First-principles data

At the DFT-LDA level, CsLaTe2 [R-3m] shows a bulk modulus B_0 of 31 GPa.
At the r²SCAN+SOC level, Ga4CoTh [Cmcm] (-4.5% [001] uniaxial strain, lateral dimensions fixed) shows a density of states within about 0.4 eV of the Fermi energy of 0.373 states/eV per atom, a strain energy per atom of 21.41 meV/atom and a uniaxial stress σ (positive in tension) of -9.204 GPa.
According to SevenNet-l3i5 (machine-learned potential), ordered Hf0.5Zr0.5O2 [Cmmm] has an E_form of -3.41 eV atom⁻¹.
At the DFT (PBEsol) level, FeNi3 [R-3m] shows a density of states within about 0.2 eV of the Fermi energy of 1.207 states/eV per atom, a mean Fermi velocity ⟨v_F⟩ of 2.713 10⁵ m/s, a spin polarization near the Fermi level of -65.10 % and a maximum site-projected spin moment of 2.434 Bohr magnetons. When FeNi3 (Pm-3m) is measured, the ordered moment is 2.75 μB (for Fe, neutron diffraction).